With r²SCAN, we obtain for W2MoS9 [Cmmm, no. 65] (pressure: 4 GPa) a volume of 26.3 Å³/atom.
With r²SCAN, we obtain for ordered Al0.5InGa0.5O3 [R3, no. 146] a volume of 10.8 Å³/atom.
With PET-OMAD-S (machine-learned potential), we obtain for V2Nb2CN3 [Cm, no. 8] (uniaxially strained by -1% along [001]) a volume of 9.7 Å³/atom.
Calculations on Hf2ScLaO7 [C2, no. 5] with GGA-PBEsol yield a volume of 15.5 Å³/atom.
Calculations on SnSi11 [Cm, no. 8] with PET-MAD-S 1.6 (machine-learned potential) yield a volume of 21.2 Å³/atom.
Calculations on BaSrZn2O2S2 [Amm2] (-0.75% biaxial strain in the (001) plane) with PET-OMat-S+D3(BJ) (machine-learned potential) yield a volume of 18.3 Å³/atom.
Calculations on TiVO4 [P21/c] (-1% biaxial strain in the (001) plane) with r²SCAN yield a volume of 10.0 Å³/atom.
With GGA-PBEsol, we obtain for TiFeLa2S6 [Fm-3m, no. 225] a volume of 18.7 Å³/atom.
Calculations on hcp Rh [P63/mmc] (+2.4% uniaxial strain along [11-20]) with GFN1-xTB (tight binding) yield a volume of 14.5 Å³/atom. In the lab, unstrained Rh (Fm-3m) shows a volume of 13.75 Å³/atom (diffraction).
With r²SCAN, we obtain for HAlO2 [Pmn2_1, no. 31] a volume of 7.1 Å³/atom. When it is measured, the volume is 7.05 Å³/atom (diffraction).
With GGA-PBE, we obtain for CuCs2AsBr6 [Fm-3m, no. 225] a volume of 31.7 Å³/atom.
Calculations on PdCo [P4/mmm, no. 123] with r²SCAN yield a volume of 13.2 Å³/atom.
Calculations on antiperovskite SnCo3C (+1.2% (001) biaxial strain) with PET-OMat-S (machine-learned potential) yield a volume of 11.5 Å³/atom.
With MACE-MPA-0 (machine-learned potential), we obtain for Ta2CoO6 [P4_2/mnm, no. 136] (uniaxially strained by +0.75% along [100]) a volume of 11.8 Å³/atom. As measured, unstrained Ta2CoO6 (P42/mnm) has a volume of 11.43 Å³/atom (diffraction).
With GGA-PBE, we obtain for BiMn [P6_3/mmc, no. 194] (-0.75% (11-20) biaxial strain) a volume of 23.7 Å³/atom.
With GGA-PBEsol, we obtain for ZrSr2N2F2 [I4/mmm, no. 139] (pressure: 10 GPa) a volume of 15.2 Å³/atom.
With WC, we obtain for RbLaS2 [R-3m] (-1% biaxial strain in the (0001) plane) a volume of 29.4 Å³/atom. In the lab, unstrained RbLaS2 (R-3m) shows a volume of 30.54 Å³/atom (293 K, diffraction).
With LDA, we obtain for Ag6Cr2O8BrCl [P4mm] (-3% uniaxial strain along [100]) a volume of 14.8 Å³/atom.
With GGA-PBE, we obtain for Pd2SeTe [P-6m2] (-1% biaxial strain in the (11-20) plane) a volume of 20.3 Å³/atom.
With PBE+D3(BJ), we obtain for Pt3NbS6Se2 [P2/m, no. 10] (-2% (100) biaxial strain) a volume of 18.4 Å³/atom.
With Tersoff (force field), we obtain for 27R-SiC [R3m] (+1% biaxial strain in the (0001) plane) a volume of 10.0 Å³/atom. Experimentally, unstrained SiC (27-layer polytype, R3m) has a volume of 10.34 Å³/atom (diffraction).
With GGA-PBEsol, we obtain for PdNi3In2 [P-6m2] a volume of 15.8 Å³/atom.
With PET-OMat-S (machine-learned potential), we obtain for W2TeO9 [Cmmm, no. 65] a volume of 15.4 Å³/atom.
Calculations on Ta2Nb3C2N3 [Amm2] (+2% biaxial strain in the (001) plane) with r²SCAN yield a volume of 11.4 Å³/atom.